DFT-r2SCAN gives Mg2Cd4SeSTe4 [C2, no. 5] a formation energy per atom of -0.69 eV atom⁻¹. DFT-HSE06 predicts that Zr2InAl [P4/mmm, no. 123] has a lowest Γ-point phonon frequency excluding acoustic modes (imaginary reported as negative) of 102.6 cm-1. PET-OMat-S (machine-learned potential) predicts that Cu3AsSeS3 [R3m, no. 160] has a volume per atom of 19.5 Å³/atom. DFT (LDA) predicts that NiCuZnAl [F-43m, no. 216] has a computed band-gap energy of 0.00 eV. DFT-r2SCAN gives Ag3TaSSe3 [R3m, no. 160] (-2.25% (0001) biaxial strain) a strain perpendicular to the (0001) plane of 2.485 %. BLYP gives LaIrNi [Imma, no. 74] a D(E) averaged from about 0.2 eV below to about 0.2 eV above EF of 0.681 states/eV per atom. DFT-PBEsol predicts that Au2SnCuIn2 [P-4m2, no. 115] has a D(E) averaged from about 0.2 eV below to about 0.2 eV above EF of 0.369 states/eV per atom. DFT-PBEsol gives Mg2Hg2ZnS5 [R3m, no. 160] (remark: without LO-TO splitting) a highest-frequency Γ mode without LO–TO splitting of 385 cm-1. DFT-HSE06 gives half-Heusler GdPdSb a largest local magnetic moment (spin contribution) of 7.041 μ_B. DFT-PBEsol gives Ta5NbC4 [P4/m, no. 83] a formation energy per atom of -0.23 eV atom⁻¹. DFT-PBEsol predicts that TiCuAl [Imma, no. 74] has a volume per atom of 14.2 Å³/atom. When unstrained PtAl2 (Fm-3m) is measured, the volume is 17.20 Å³/atom (diffraction). MEAM (force field) gives fluorite-type PtAl2 [Fm-3m, no. 225] (uniaxially strained by +1.2% along [111]) a volume per atom of 17.7 Å³/atom.